DFT results

crystal  space group  method  V/N [Å3/atom]  measured
rhombohedral ordered Mg₀.₅Hg₀.₅S  #160  PET-OMat-S (machine-learned potential)  25  -
orthorhombic SnSi₂CGe₂  #44  PET-OMat-S (machine-learned potential)  20  -
In3GaAl2P2As4  Pm  PBEsol  24  -
cubic ReSTe  #216  PBEsol  21  volume 21.11 Å³/atom (296 K, diffraction)
Na4AgCl3Br2  Immm  PET-MAD-S 1.6 (machine-learned potential)  24  -
monoclinic Hf₂ZrS₃Se₃  #8  vdW-DF-C09  23  -
monoclinic AgCuS₂  #14  PBE  19  -
orthorhombic Cu₃SbSe₄  #42  PBEsol  22  Cu3SbSe4 (I-42m): volume 22.59 Å³/atom (diffraction)
HfSn2S4Se2  Cm  PET-OMAD-S+D3(BJ) (machine-learned potential)  22  -
trigonal MoSeTe  #164  rev-vdW-DF2  23  -
ThCr2Si2-type BaPd₂As₂  -  PET-OMat-S (machine-learned potential)  22  -
cubic ordered Zn₀.₅Cd₀.₅Ni₂O₄  #216  PET-OMat-S (machine-learned potential)  11  -
trigonal EuIn₂Bi₂  #164  PET-OMat-S (machine-learned potential)  35  -
tetragonal VRh₂Sn  #139  PBEsol  15  volume 15.04 Å³/atom (diffraction)
Mg4SnPbP4  I-42m  BLYP  24  -
ZrTi2N3  Immm  PBE  11  -
rhombohedral In₅NP₂As₂  #160  PBE  25  -
trigonal MgPb₂Br₆  #162  r²SCAN  33  -
monoclinic Ag₃Cr₃SeS₂Te₃  #8  PET-OMat-S (machine-learned potential)  23  -
monoclinic Ga₅N₂Sb₃  #5  PBEsol  20  -
cubic ordered CdSe₀.₇₅S₀.₂₅  #215  SevenNet-l3i5 (machine-learned potential)  29  -
monoclinic VMoNi₄  #12  PBE  12  -
rhombohedral silicon carbide (SiC)  #166  PET-OMat-S (machine-learned potential)  11  SiC (R3m): volume 10.36 Å³/atom (diffraction)
orthorhombic Zn₂CdS₃  #36  Stillinger-Weber (force field)  21  -
cubic iron (Fe)  #225  MEAM (force field)  12  volume 11.58 Å³/atom (diffraction)
orthorhombic WHfMoReSe₈  #25  PBE+D3(BJ)  20  -
tetragonal ordered Cd₀.₆Hg₀.₄Se₀.₂Te₀.₈  #119  r²SCAN  34  -
orthorhombic CaZnF₄  #65  vdW-DF-cx  14  CaZnF4 (I41/a): volume 13.00 Å³/atom (diffraction)
Mo3Fe2CoB3  Amm2  MACE-MPA-0 (machine-learned potential)  10  -
monoclinic ordered TiTa₀.₅Nb₀.₅Si₄  #6  PET-MAD-S 1.6 (machine-learned potential)  14  -
trigonal ordered HgS₀.₅Te₀.₅  #156  SevenNet-0 (machine-learned potential)  32  -
tetragonal ordered Sn₀.₅Ge₀.₅Se₀.₅Te₀.₅  #99  PBEsol  27  -